Ge3 Si3 Sn2 (space group Pm, No. 6); HSE06 (remark: doubtful); calculated band gap 0.3 eV
C1 Ga4 O4 (space group I$\bar{4}$, No. 82); PBEsol; calculated band gap 2.1 eV
HfO2 (space group P42/nmc); MS-B86bl; calculated band gap 5.0 eV [observed: HfO2 (amorphous): band gap 5.7 eV (electron energy loss spectroscopy)]
Hg1 Mg2 Se8 Zn5 (space group P3m1, No. 156); evGW0@r2SCAN; calculated band gap 1.7 eV
P1 Sb3 Si1 Sn1 Zn2 (space group P1, No. 1); r²SCAN; calculated band gap 0.5 eV
Cl6 Fr2 Sc1 Tl1 (space group Fm$\bar{3}$m, No. 225); PBE0-1/3; calculated band gap 6.2 eV
CaSn2Sb (space group P4/mmm), -4.5% biaxial strain in the (001) plane, other dimensions held; HSE06; calculated band gap 0.0 eV
Cu1 Mn1 Zn6 (space group P4/mmm, No. 123), (001) plane strained biaxially by +1%; HSE06; calculated band gap 0.0 eV
LuNi2Ge2 (space group Fmmm); HSE06; calculated band gap 0.0 eV
Hg2 S3 Se1 Si1 (space group P1, No. 1); MGGAC; calculated band gap 2.0 eV
Mg1 Pd2 Zr1 (space group I4/mmm, No. 139); BEEF-vdW; calculated band gap 0.0 eV
beta-tellurium(VI) oxide, P = 4 GPa; sX-LDA; calculated band gap 3.0 eV [observed: TeO3 (VF3-type rhombohedral (phase I, beta-TeO3), R-3c) at ambient pressure: band gap 3.25 eV (powder)]